Simulation summary

| compound | symmetry | system | functional | remark | result | experimental value |
|---|---|---|---|---|---|---|
| SiSrZn3 | I4mm, no. 107 | - | r2SCAN | - | crystal density 5.381 g/cc; mean NN distance 2.662 Å; cell parameter a 4.229 Å; unit cell dimension c 10.76 Å; mean first-shell distance ⟨R⟩ for the Zn site 2.561 Å | - |
| NbTi2Zn | Fm-3m, no. 225 | - | LDA | - | electronic density of states near the Fermi level (within about 0.2 eV) 0.986 states/eV per atom; avg. Fermi velocity vF 2.927 10⁵ m/s | - |
| SnGe2SiO8 | Immm | - | HSE06 | - | cell parameter a 5.798 Å; b 6.234 Å; unit cell dimension c 6.368 Å; crystal density 6.060 g/cc; mean NN distance 1.839 Å | - |
| M-type LuO4Ta | - | -1.5% uniaxial strain along [001] | r2SCAN | - | volume per atom 11.8 Å^3/atom | unstrained LuO4Ta (P2/c): volume = 11.92 Å³/atom (diffraction) |
| ilmenite NiO3Ti | R-3, no. 148 | +4.5% uniaxial strain along [1-100] | PBEsol+SOC | not the ground state | net magnetic moment μ 0.40 μ_B/atom | unstrained NiO3Ti (R-3): saturation moment per atom = 0.446 μB (in a saturating field, 1.5 K, pulsed-field magnetisation) |
| CoAgSn4 | P4/mmm | on the lattice of CoCuSn4 | HSE03 | - | electronic density of states near the Fermi level (within about 0.2 eV) 0.353 states/eV per atom | - |
| CaGeN | P4/nmm | +2% uniaxial strain along [001] | HISS | - | theoretical band gap 0.00 eV | - |
| PtSe6SnTi | P3m1, no. 156 | +3.6% biaxial strain in the (0001) plane, other dimensions held | optB88-vdW | - | theoretical band gap 0.00 eV | - |
| TaCo2B2 | I4/mmm | -2.25% biaxial strain in the (110) plane, other dimensions held | HSE03 | - | lowest zone-center optical phonon frequency (negative if imaginary) 167.1 cm^-1 | - |
| CoGaHfOs | F-43m, no. 216 | - | PET-OMat-S (machine-learned potential) | - | volume per atom 14.8 Å^3/atom | - |
| AgInO4Zn2 | I-42m, no. 121 | - | PET-MAD-S 1.6 (machine-learned potential) | - | lowest zone-center optical phonon frequency (negative if imaginary) 52.09 cm^-1 | - |
| S2Sb | C2/m, no. 12 | -1% biaxial strain in the (001) plane | r2SCAN+D3(BJ) | - | theoretical lowest direct band-gap energy E_dir 0.878 eV | - |
| Mo2CoB2 | Immm | - | BEEF-vdW | - | electronic density of states near the Fermi level (within about 0.2 eV) 0.560 states/eV per atom | - |
| TiNbAu | P4/nmm | +2.4% uniaxial strain along [100], other dimensions held | MACE-MPA-0 (machine-learned potential) | without LO-TO splitting | highest-frequency Γ mode without LO–TO splitting 217 cm^-1 | - |
| B2PN | P-4m2 | - | PBEsol | - | Debye temperature derived from elastic moduli 1303 K | - |
| AuGaTe2 | P1, no. 1 | +1% biaxial strain in the (001) plane | TASK | - | theoretical lowest direct band-gap energy E_dir 1.218 eV | - |
| Ti4GeSi7 | P4mm | - | PBEsol | - | electronic density of states near the Fermi level (within about 0.4 eV) 0.792 states/eV per atom | - |
| HgP2 | Pna2_1, no. 33 | - | PBEsol | - | volume per atom 22.5 Å^3/atom | - |
| Pd3PtW2 | Pmm2, no. 25 | - | EAM (force field) | - | volume per atom 16.1 Å^3/atom | - |
| L10 NiPt | P4/mmm | - | PET-OMat-S (machine-learned potential) | - | volume per atom 13.3 Å^3/atom | - |
| Ba4Hf3O10 | I4/mmm, no. 139 | - | vdW-DF2 | - | volume per atom 16.4 Å^3/atom | - |
| CF2In2 | P-3m1, no. 164 | - | r2SCAN | - | ΔHf -1.00 eV atom⁻¹ | - |
| MnSnZn | P4/nmm, no. 129 | on the lattice of MnZnGe | HISS | - | net magnetic moment μ 1.28 μ_B/atom | - |
| Sb4O2S2TeSe | Cm | +2% uniaxial strain along [010], other dimensions held | PET-OMat-S+D3(BJ) (machine-learned potential) | - | lowest zone-center optical phonon frequency (negative if imaginary) 31.06 cm^-1 | - |